Within HSEsol, Bi11In20AsSe48 (space group F222) is found to have a computed direct gap Eg^dir of 1.19 eV, a ρ of 6.33 g cm⁻³ and a decomposition energy (negative if stable) of 103 meV per atom. Interstitial H in Y5Zr3N8 (space group R-3m) was studied in r2SCAN meta-GGA, where its single-atom hydrogen binding energy in the host equals -0.74 eV, its change in cell volume induced by one extra hydrogen atom equals 3.7 Å^3 and its net cell magnetic moment change ΔM for one added H atom equals 0.00 Bohr magnetons. Within r2SCAN meta-GGA, the TaBe (021) surface (space group Cmcm, orthorhombic) is found to have a surface energy per unit area of 3.12 J/m^2. Within HSE06 hybrid DFT, copper vanadium telluride (space group P-43m, cubic) is found to have a magnetic moment per atom of 0.00 Bohr magnetons per atom. Ag(C₄H₆N₂S)(NO₃) (space group P-1, triclinic) was studied in r2SCAN+rVV10, where its mean atomic volume equals 10.4 Å³/atom. Experimentally, it has a volume of 11.33 Å³/atom (296 K, diffraction). spinel magnesium thioaluminate was studied in r2SCAN meta-GGA, where its ΔHf equals -1.39 eV per atom. CaAgZn (space group C2/m) was studied in OFR2, where its ρ equals 5.57 g cm⁻³ and its DOS(EF) equals 0.55 per eV per atom. BaCu₂GeS₄ (space group P3₁21, trigonal) was studied in derived from HSE06, and from the study of doping limits (r2SCAN, against HSE06's band edges), where its energy span from the hole-doping limit to the electron-doping limit equals 1.18 eV.